trigonal Mn2ScBa3O9 (P-3m1) was studied in DFT-r2SCAN (remark: not the ground state), where its formation energy equals -2.78 eV/atom.
Within DFT-PBEsol, trigonal Cu2Ni3Ru (P3m1) is found to have a formation energy of 0.11 eV/atom.
triclinic Sn3In3Pd4 (P-1) was studied in r²SCAN+D3(BJ) (remark: doubtful: it includes the strain energy of another functional's geometry), where its formation energy equals -0.43 eV/atom.
Within DFT-HSE06, trigonal VBaNaF6 (P312) is found to have a formation energy of -3.55 eV/atom.
Within PBEsol+SOC, tetragonal MoZr2Ca (P4/mmm) (remark: doubtful: it includes the strain energy of another functional's geometry) is found to have a formation energy of 0.15 eV/atom.
cubic In2Si (Fm-3m) was studied in PET-OMat-S (machine-learned potential), where its formation energy equals 0.18 eV/atom.
Within PET-MAD-S 1.6+D3(BJ) (machine-learned potential), triclinic IAtCl2 (P-1) is found to have a formation energy of -0.37 eV/atom.
Within DFT-HSE06, hexagonal TaMn5 (P-62m) (remark: doubtful: it includes the strain energy of another functional's geometry) is found to have a formation energy of 0.21 eV/atom.
rhombohedral ordered Mg0.2Hg0.8S0.2Se0.8 (R3m) was studied in DFT-PBEsol, where its formation energy equals -0.38 eV/atom.
rhombohedral WAg2Br6 (R-3) was studied in DFT (LDA) (remark: doubtful: it includes the strain energy of another functional's geometry), where its formation energy equals -0.58 eV/atom.
tetragonal VZrSb (I4/mmm) was studied in rSCAN, where its formation energy equals -0.54 eV/atom.
trigonal Pb3S2Te (P-3m1) (ordered, space group P3m1, 33% unlike pairs) was studied in TPSS (remark: doubtful: it includes the strain energy of another functional's geometry), where its formation energy equals -0.49 eV/atom.
tetragonal PdNiSc2 (P4/mmm) was studied in PET-OMat-S (machine-learned potential), where its formation energy equals -0.69 eV/atom.
rhombohedral ordered Hg0.6Cd0.4S (R-3m) was studied in DFT-PBEsol, where its formation energy equals -0.23 eV/atom.
tetragonal ordered Ge0.5Sn0.5OBr (P4mm) was studied in DFT-PBEsol (remark: doubtful: it includes the strain energy of another functional's geometry), where its formation energy equals -0.95 eV/atom.
monoclinic Sn4CuAu2 (C2/m) was studied in DFT-r2SCAN, where its formation energy equals -0.08 eV/atom.
Within DFT-HSE06, hexagonal Co2BaGe (P6_3/mmc) is found to have a formation energy of -0.28 eV/atom.
monoclinic PtVSe3Te (Cm) was studied in OFR2 (remark: doubtful: it includes the strain energy of another functional's geometry), where its formation energy equals -0.53 eV/atom.
Within DFT-HSE06, trigonal CsGeO6Cl (P312) is found to have a formation energy of -0.46 eV/atom.
Within MACE-MPA-0 (machine-learned potential), Mg4CdHgSe6 (P1) is found to have a formation energy of -0.98 eV/atom.
Within DFT-r2SCAN, orthorhombic Cu2InRh (Pmm2) is found to have a formation energy of -0.02 eV/atom.
Within DFT-PBEsol, WCu7 (Fm-3m) is found to have a formation energy of 0.33 eV/atom.
Within DFT-HSE06, orthorhombic Al2Pb2O5 (Immm) is found to have a formation energy of -1.83 eV/atom.
TiVMo2N4 (P3m1) was studied in PET-MAD-S 1.6 (machine-learned potential), where its formation energy equals -1.01 eV/atom.
hexagonal AuZr4C2As (P-6m2) was studied in DFT-PBEsol, where its formation energy equals -0.91 eV/atom.
Within DFT-r2SCAN, AgCuSe2 (P21/c) is found to have a formation energy of -0.12 eV/atom.
In experiments on Pd3Ti (P63/mmc), the formation enthalpy is -260 kJ/mol, or -0.674 eV per atom. Within DFT-HSE06, L12 Pd3Ti is found to have a formation energy of -0.77 eV/atom.
Within DFT (LDA), rhombohedral Sr4N2HCl (R-3m) (remark: doubtful: it includes the strain energy of another functional's geometry) is found to have a formation energy of -1.29 eV/atom.
rhombohedral GdOH (R-3m) was studied in MACE-MPA-0 (machine-learned potential), where its formation energy equals -2.35 eV/atom.
Zr5TiGa2C2 (Amm2) was studied in r²SCAN+SOC, where its formation energy equals -0.79 eV/atom.
tetragonal In6ScCa (P4/mmm) was studied in DFT-HSE06 (remark: doubtful: it includes the strain energy of another functional's geometry), where its formation energy equals -0.36 eV/atom.
rhombohedral PdFeF6 (R-3) was studied in DFT (LDA) (remark: doubtful: it includes the strain energy of another functional's geometry), where its formation energy equals -1.84 eV/atom.